Simulation summary

SrFe2O3(OH)2·9H2O (P-1); r²SCAN+rVV10; shear modulus: 12 GPa; Young's modulus: 31 GPa
Cu3BO6 (Pnma, No. 62); r²SCAN; shear modulus: 97 GPa; Young's modulus: 249 GPa
Li3Y2InF12 (C2/c, No. 15); r²SCAN; shear modulus: 33 GPa; Young's modulus: 88 GPa
TiRuO4 (P-421m, No. 113); r²SCAN+U; shear modulus: 106 GPa; Young's modulus: 278 GPa
K3HSe2O8 (C2/m); r²SCAN; shear modulus: 14 GPa; Young's modulus: 35 GPa
LiSr3OsO6 (C2, No. 5); r²SCAN; shear modulus: 39 GPa; Young's modulus: 99 GPa
TaPt2 (I4/mmm, No. 139); r²SCAN; shear modulus: 82.4 GPa; Young's modulus: 224 GPa
BiCu3O6 (Cmmm); r²SCAN; shear modulus: 61 GPa; Young's modulus: 163 GPa
La2LuB3N6 (P-1, No. 2); r²SCAN+rVV10; shear modulus: 70 GPa; Young's modulus: 179 GPa
B4O5S (P1, No. 1); r²SCAN+rVV10; shear modulus: 21 GPa; Young's modulus: 48 GPa
LaAsSe (Pnma, No. 62); r²SCAN+rVV10; shear modulus: 44 GPa; Young's modulus: 109 GPa
Cs2HgS2 (C2/m); r²SCAN+rVV10; shear modulus: 5 GPa; Young's modulus: 14 GPa
MgPd3Au (C2/c, No. 15); r²SCAN; shear modulus: 48 GPa; Young's modulus: 129 GPa
LaFe2Si2 (I4/mmm, No. 139); GGA-PBEsol; shear modulus: 77 GPa; Young's modulus: 192 GPa
ZnGa2S4 (P-42m); r²SCAN; shear modulus: 35 GPa; Young's modulus: 87 GPa
MnFe6 (P-6m2, No. 187); r²SCAN; shear modulus: 62 GPa; Young's modulus: 164 GPa
La6Gd2O11 (P-3m1); r²SCAN; shear modulus: 38 GPa; Young's modulus: 102 GPa
Ti3WN4 (Pm-3m); r²SCAN; shear modulus: 172 GPa; Young's modulus: 438 GPa
LiBeN (F-43m); r²SCAN; shear modulus: 105.1 GPa; Young's modulus: 260 GPa
BaTaO3 (Pm-3m, No. 221); GGA-PBEsol; shear modulus: 98 GPa; Young's modulus: 253 GPa
Al2Ge2O7 (P-1, No. 2); r²SCAN; shear modulus: 125 GPa; Young's modulus: 316 GPa
LiLaY2TiO7 (P21, No. 4); r²SCAN; shear modulus: 62 GPa; Young's modulus: 158 GPa
MnFe3In2O9 (Cmcm); r²SCAN+U+rVV10; shear modulus: 72 GPa; Young's modulus: 191 GPa
Li9Ca2AlNF13 (I4mm, No. 107); r²SCAN; shear modulus: 56 GPa; Young's modulus: 139 GPa
Y2Pt5Bi (P-3m1, No. 164); r²SCAN; shear modulus: 27 GPa; Young's modulus: 76 GPa
L11 PtCu (R-3m, No. 166); r²SCAN; shear modulus: 82 GPa; Young's modulus: 219 GPa
Sr2LaTaO6 (P21/c, No. 14); r²SCAN; shear modulus: 59 GPa; Young's modulus: 155 GPa
Fe6Be7 (R-3m, No. 166); r²SCAN; shear modulus: 126 GPa; Young's modulus: 293 GPa
V3Ni6ZnGa2 (P-3m1, No. 164); r²SCAN; shear modulus: 52 GPa; Young's modulus: 142 GPa
K3SnOF5 (P21, No. 4); r²SCAN; shear modulus: 15 GPa; Young's modulus: 39 GPa
GaP; r²SCAN; shear modulus: 58 GPa; Young's modulus: 142 GPa [experiment: shear modulus 55.3 GPa (isotropic average of measured elastic constants), Young's modulus 140 GPa]
NaSrCd2GeBi (P21/m, No. 11); r²SCAN; shear modulus: 20 GPa; Young's modulus: 52 GPa